- AuInSn (space group P4/nmm, #129): SevenNet-0 (machine-learned potential) mean atomic volume 25.6 Å³/atom
- rock-salt hafnium nitride (space group Fm-3m, #225): DFT (PBE) mean atomic volume 11.7 Å³/atom; vs experiment: volume = 11.53 Å³/atom (diffraction)
- Sc2InN3 (space group I4/mmm, #139): DFT-LDA mean atomic volume 11.3 Å³/atom
- NaTlO2 (space group R-3m): r2SCAN+rVV10 mean atomic volume 13.2 Å³/atom